DFT (LDA) predicts that AuCu3-type YSn3 in Pm-3m has a near-Fermi-level density of states (DOS, window half-width ≈ 0.2 eV) of 0.549 states/eV per atom and an average Fermi velocity of 7.514 10⁵ m/s.
DFT (r2SCAN) predicts that a substitutional Se impurity at the O site (4-fold site) in Ba4Ta2O9 in P63/m, #176 (1 of 18 replaced) has a calculated largest E_g near the Fermi energy of 3.538 eV and a calculated gap between the highest occupied and lowest unoccupied levels of 3.538 eV.
DFT (r2SCAN) predicts that a substitutional Re impurity at the W site in W2B in I4/mcm, #140 (1 of 16 replaced) has a lattice parameter a of 5.560 angstrom, a unit-cell parameter c of 4.742 angstrom, an avg. dopant–NN distance (15 neighbors) of 2.752 angstrom and an atomic volume change ΔΩ/Ω_0 of -0.398 %.
HSE03 predicts that Mn3Co3Si2 in R3m, #160 has a total magnetic moment per atom of 1.8 μ_B/atom.
DFT (r2SCAN) predicts that Ge substituting for Si in SrRhCoSi2 in I-4m2 (1 in 10) has a near-Fermi-level density of states (DOS, window half-width ≈ 0.4 eV) of 0.387 states/eV per atom.
optB88-vdW gives Sr3Pd6Sn3AsP2 in Fmm2, #42 (remark: doubtful: it includes the strain energy of another functional's geometry) an enthalpy of mixing ΔH_mix from the I4mm end members SrPd2SnP and SrPd2SnAs of -4.912 meV atom⁻¹.
DFT-PBEsol predicts that the BaLaSi2 (100) surface in Cmcm, #63 (9.1 Å thick) has a γ_surf of 1.0 J/m².
DFT-PBEsol gives Ru2CuAl3 in Pmma, #51 a formation enthalpy of -0.5 eV per atom.
r2SCAN+rVV10 predicts that a neutral vacant O site in BaPdSbO6 in P312, #149 (supercell size: 27 atoms) has a near-Fermi-level density of states (DOS, window half-width ≈ 0.4 eV) of 0.517 states/eV per atom.
When Co2MnGa (Fm-3m) is measured, the saturation moment per atom is 1.035 μB (5 K, magnetometry). DFT (r2SCAN) gives Heusler Co2MnGa in Fm-3m, #225 a total magnetic moment per atom of 1.1 μ_B/atom.
r2SCAN+D3(BJ) predicts that a neutral O vacancy (next to 1 Al, 1 Ga and 2 Mg) in MgGaAlO4 in C2/m (42-atom cell, from the pure elements) (remark: doubtful: it includes the strain energy of another functional's geometry) has an E_form of 6.2 eV.
r2SCAN+D3(BJ) predicts that a sheet of ThOPo in P4/nmm (2 layers) has an average nearest-neighbor distance ⟨d_NN⟩ of 2.726 angstrom, a z_max − z_min of the atomic positions of 15.24 angstrom and a mean spacing of neighbouring layers of 9.125 angstrom.
optPBE-vdW predicts that the MgCu2SiSe3Te (010) surface in Cm, #8 (8.2 Å thick) has a calculated band gap of 1.7 eV.
HISS gives the (11-20) surface of PtAg2Cu4 in R3m (5.4 Å film) a calculated band gap of 0.0 eV.
DFT (r2SCAN) gives a substitutional Ru impurity at the In site (site 1 of 2) in bixbyite In2O3 (1 of 16 replaced) a lattice parameter a of 10.12 angstrom, an avg. dopant–NN distance (6 neighbors) of 2.074 angstrom and an atomic volume change ΔΩ/Ω_0 of -0.958 %.
DFT-PBEsol predicts that a neutral vacant O site (4-fold site) in Sc6BiO12 in R-3, #148 (38-atom cell, chemical potentials of the pure elements) has an E_form of -0.4 eV.
DFT-PBEsol gives a (001) film of La3Ag2Al4 (about 8 Å thick (on the ordered crystal's own axes), with Zn for the outermost Al) an average nearest-neighbor distance ⟨d_NN⟩ of 2.827 angstrom, a z_max − z_min of the atomic positions of 5.456 angstrom and a minimum distance d_min from a substitution site to any atom in the rest of the slab of 2.706 angstrom.
hybrid DFT (HSE06) predicts that Ti4N in Cmmm, #65 (remark: doubtful: it includes the strain energy of another functional's geometry) has a formation enthalpy of -0.8 eV per atom.
PET-OMat-S (machine-learned potential) gives a substitutional Hg impurity at the Cd site (next to 3 S and 1 Se) in Mg3Cd3S2Se4 in P3m1, #156 (1 of 12 replaced) a substitution energy E_sub of 1.0 eV.
PET-OMat-S (machine-learned potential) predicts that the orthorhombic SrIrO3 (100) surface (5.6 Å thick) has a γ_surf of 0.9 J/m².
PET-OMat-S (machine-learned potential) predicts that PbCd4Te5 in I4/m has a formation enthalpy of -0.3 eV per atom.
DFT (r2SCAN) gives Sc4Cu3Ag3 in Amm2, #38 a polycrystalline shear wave velocity of 2.328 km s⁻¹ and a Debye temperature (elastic) of 299.7 K.
DFT (r2SCAN) predicts that a substitutional Sn impurity at the Ag site in L12 Pt3Ag in Pm-3m, #221 (1 of 8 replaced) has a lattice parameter a of 3.974 angstrom, an avg. dopant–NN distance (12 neighbors) of 2.811 angstrom and an atomic volume change ΔΩ/Ω_0 of 0.488 %.
hybrid DFT (HSE06) predicts that a substitutional Mo impurity at the Gd site (site 2 of 2) in C-type Gd2O3 (1 of 16 replaced) has a substitution energy E_sub of 5.7 eV.
r2SCAN+rVV10 gives the (111) surface of Ti2Rh6B in Fm-3m (13.5 Å film) a near-Fermi-level density of states (DOS, window half-width ≈ 0.2 eV) of 0.759 states/eV per atom.
hybrid DFT (HSE06) gives Nb3W6Ta2Mo in Immm a calculated band gap of 0.0 eV.
CAM-B3LYP gives a neutral vacant Mg site (next to 3 Se and 1 Te) in MgCd3Se2Te2 in P3m1, #156 (supercell size: 48 atoms) (remark: doubtful: a hybrid seldom loses a moment, so this one has probably kept a false state from its start) a calculated largest E_g near the Fermi energy of 1.470 eV, a calculated gap between the highest occupied and lowest unoccupied levels of 0.000 eV, a total magnetic moment per cell of 0.000 Bohr magnetons and a max. atomic spin moment m_s of 0.128 Bohr magnetons.
Experimentally, bulk Pt0.5Ni0.5 (alloy, disordered fcc, Fm-3m) has a band gap of 0 eV (a metal, no gap). hybrid DFT (HSE06) gives the (11-20) surface of NiPt in P3m1 (6.7 Å film) a calculated band gap of 0.0 eV.
DFT (r2SCAN) predicts that LaAg4 in Cmcm, #63 has a density of 8.316 g/cm³, an average nearest-neighbor distance ⟨d_NN⟩ of 2.800 angstrom, a lattice parameter a of 6.968 angstrom, a cell length b of 10.90 angstrom, a unit-cell parameter c of 5.999 angstrom and an average nearest-neighbor distance around Ag (CN = 5) of 2.746 angstrom.
DFT-PBEsol predicts that ZrIrCu in Cmcm, #63 (remark: without LO-TO splitting) has a highest phonon wavenumber at q = 0 (without LO–TO splitting) of 238 cm-1.
hybrid DFT (HSE06) predicts that La2Pd6SnGe in C2/m, #12 has a calculated band gap of 0.0 eV.
SevenNet-0+D3(BJ) (machine-learned potential) predicts that MgSn7O8 in Amm2 has a bulk modulus B_0 of 26 GPa.